First-principles data

| Formula | Space group | Case | Method | Remark | Result | experiment |
|---|---|---|---|---|---|---|
| CsCl-type AgZn | - | - | DFT (LDA) | - | cell volume per atom 15 Å³ per atom | volume 15.72 Å³/atom (diffraction) |
| cubic Laves phase NaPt2 | - | at 2.5 GPa | DFT-PBE | - | electronic DOS in a window of about ±0.2 eV centered on the Fermi energy 0.395 states/eV per atom | - |
| ZnSiS3 | Cc | -1.5% uniaxial strain along [001] | DFT-PBE | - | calculated direct gap Eg,dir 2.534 eV | - |
| W4S5Te3 | Pm | at 1 GPa | SevenNet-0+D3(BJ) (machine-learned potential) | - | cell volume per atom 20 Å³ per atom | - |
| pyrite-type palladium disulfide | #205 | - | rVV10 | - | cell volume per atom 18 Å³ per atom | PdS2 (Pbca): volume 18.99 Å³/atom (diffraction) |
| HfTi2Ta3N6 | Pmm2 | - | DFT-PBE | - | E_form -1.3 eV per atom | - |
| FeNiB2 | #26 | +1.6% uniaxial strain along [010] | DFT (LDA) | doubtful | electronic DOS in a window of about ±0.2 eV centered on the Fermi energy 0.237 states/eV per atom | - |
| WMo | #65 | -2% biaxial strain in the (100) plane | DFT-PBEsol | - | a-axis lattice constant 3.190 Å; unit-cell parameter b 4.353 Å; lattice constant c 4.365 Å; ρ_calc 15.33 g/cm3; average distance from each atom to its closest neighbor 2.699 Å; min. W–1NN distance 2.699 Å | - |
| Al4Se3S | #156 | - | r2SCAN+D3(BJ) | - | cell volume per atom 24 Å³ per atom | - |
| SnGeSi4 | P3m1 | -0.75% uniaxial strain along [1-100] | DFT (LDA) | - | energy difference ΔE with respect to the unstrained lattice 0.543 meV per atom; uniaxial stress (+ tensile, − compressive) -1.057 GPa | - |
| WSTe | - | 2D sheet | DFT-PBEsol | doubtful | conduction band minimum below the vacuum level 3.1 eV | - |
| PtCoOSe | R3m | +2.25% uniaxial strain along [1-100] | DFT-PBE | - | a-axis lattice constant 3.188 Å; lattice constant c 19.94 Å; ρ_calc 10.07 g/cm3; average distance from each atom to its closest neighbor 2.075 Å; min. Pt–1NN distance 1.994 Å; d_max from Pt to its first coordination shell 1.994 Å | - |
| bixbyite alumina | #206 | - | DFT (LDA) | - | hole effective mass (harmonic mean over directions) 2.914 mₑ | - |
| Cd6SSe2Te3 | #156 | on the lattice of Hg6SSe2Te3 | DFT-PBEsol | doubtful: the gap is so narrow that the bands may be crossed or inverted | calculated electronic band gap 0.0 eV | - |
| PbSnSTe | R3m | +1.2% biaxial strain in the (11-20) plane | DFT-PBE | - | a-axis lattice constant 4.410 Å; lattice constant c 21.83 Å; ρ_calc 6.649 g/cm3; average distance from each atom to its closest neighbor 2.973 Å; min. S–1NN distance 2.899 Å; d_max from S to its first coordination shell 3.193 Å | - |
| SiSnO4 | #65 | - | DFT-PBEsol | - | E_form -2.2 eV per atom | - |